When gaspéite (NiCO3) is calculated with LDA, the lattice constant a is 4.517 angstrom and the cell length c is 14.174 angstrom. In experiments on it, a = 4.598, c = 14.723 Å (calcite type, 299 K, X-ray diffraction). We ran HSEsol on marcasite-type RuP2 (#58) and found that its lattice constant a is 5.070 angstrom, its lattice parameter b is 5.846 angstrom and its cell length c is 2.840 angstrom. Experiment gives it a = 5.117, b = 5.891, c = 2.871 Å (diffraction, on the paper's own axes). When forsterite (Mg2SiO4) is calculated with RPBE, the V/N is 11.1 Å³/atom. Measurements on it find a volume of 10.37 Å³/atom (diffraction). We ran revPBE on KEuPSe4 (P21/m) and found that its m_spin(Eu) is 6.82 μB. When orthorhombic BaHo2ZnO5 (#62) is calculated with r2SCAN+rVV10, the total (electronic + ionic) dielectric constant is 17.7. In the lab, BaHo2ZnO5 (Pnma) shows a static permittivity of 17.2 (ceramic, at 9.8 GHz). When monoclinic CuP2 (#14) is calculated with r2SCANh, the V/N is 16.0 Å³/atom. In experiments on it, the volume is 16.14 Å³/atom (diffraction). When cubic EuF2 is calculated with revPBE, the formation enthalpy is -3.64 eV per atom. Measurements on it find a formation enthalpy of -1188 kJ/mol, or -4.104 eV/atom. We ran PBE+D3 on SmBiW2O9 (Pnma) and found that its formation enthalpy is -2.33 eV per atom. We ran BEEF-vdW on cubic Eu3S4 (#220) and found that its m_spin(Eu) is 6.52 μB. We ran PBE0 on hexagonal Hg3AsS4Br (#186) and found that its formation enthalpy is -0.30 eV per atom. We ran r²SCAN on rock-salt VO (Fm-3m) and found that its formation enthalpy is -2.21 eV per atom. As measured, it has a formation enthalpy of -431.8 kJ/mol (face-centred cubic, 298 K). We ran r²SCAN on sillenite-type Bi12GeO20 and found that its lattice constant a is 10.191 angstrom. Experimentally, it has a = 10.146 Å (single crystal). When monticellite (CaMgSiO4) (Pnma) is calculated with BEEF-vdW, the lattice constant a is 11.240 angstrom, the lattice parameter b is 6.447 angstrom and the cell length c is 4.882 angstrom. As measured, it has a = 11.105, b = 6.381, c = 4.821 Å (diffraction, on the paper's own axes). When chalcopyrite CdSiAs2 (I-42d) is calculated with rev-vdW-DF2, the theoretical bandgap is 0.44 eV. Measurements on it find a band gap of 1.6 eV (chalcopyrite, 298 K). We ran r²SCAN on orthorhombic CePt (#63) and found that its cohesive energy per atom is 6.03 eV per atom. We ran HSE06 on hexagonal Ti5Ge3 (#193) and found that its formation enthalpy is -0.75 eV per atom. Measurements on Ti5Ge3 (P63/mcm) find a formation enthalpy of -558 kJ/mol (give or take 0.052, by the third law with an estimated entropy, at 298 K, by Knudsen effusion mass spectrometry).